Computed values

Q: What does MACE-MPA-0 (machine-learned potential) give for LuAu4 in C2/m?
A: The atomic volume is 18.9 A^3/atom.

Q: What does GGA-PBEsol give for BeZnSiGeAs4 in P1?
A: The atomic volume is 20.5 A^3/atom.

Experimentally, unstrained Na2O (Fm-3m) has a volume of 14.25 Å³/atom (diffraction).
Task: estimate the GGA-PBEsol result for Na2O in Fd-3m (-1% biaxial strain in the (111) plane).
Answer: atomic volume 40.6 A^3/atom

When C8H14O4 (P1) is measured, the volume is 8.53 Å³/atom (296 K, diffraction).
Task: estimate the MACE-MPA-0+D3(BJ) (machine-learned potential) result for C8H14O4 in P1 (remark: doubtful: it relaxed to a cell whose proportions differ from the given one's by over 8%).
Answer: atomic volume 9.1 A^3/atom

Q: What does r²SCAN give for Mg2HfAu2Ga2 in R-3m?
A: The atomic volume is 18.5 A^3/atom.

Task: estimate the rev-vdW-DF2 result for HfZrTiTe6 in Cm.
Answer: atomic volume 28.8 A^3/atom

Q: What does MACE-MPA-0 (machine-learned potential) give for ZrIrGa5 in P4/mmm (-2% biaxial strain in the (001) plane)?
A: The atomic volume is 17.0 A^3/atom.

Experiment gives unstrained FeB (Pnma) a volume of 8.23 Å³/atom (300 K, diffraction).
Task: estimate the CHGNet 0.3.0 (machine-learned potential) result for FeB in Cmcm (+1% uniaxial strain along [010]).
Answer: atomic volume 8.0 A^3/atom

Q: What does PET-OMat-S (machine-learned potential) give for Ca3Hg2As4 in C2/m?
A: The atomic volume is 24.6 A^3/atom.

Q: What does GGA-PBEsol give for AgAlGeO4 in I-4 (+2.4% biaxial strain in the (001) plane)?
A: The atomic volume is 14.3 A^3/atom.

Task: estimate the r²SCAN result for LaPdAuSn2 in P4/nmm (-0.75% uniaxial strain along [110]).
Answer: atomic volume 23.4 A^3/atom

Task: estimate the GGA-PBEsol result for MoPd3 in Pm-3m.
Answer: atomic volume 14.7 A^3/atom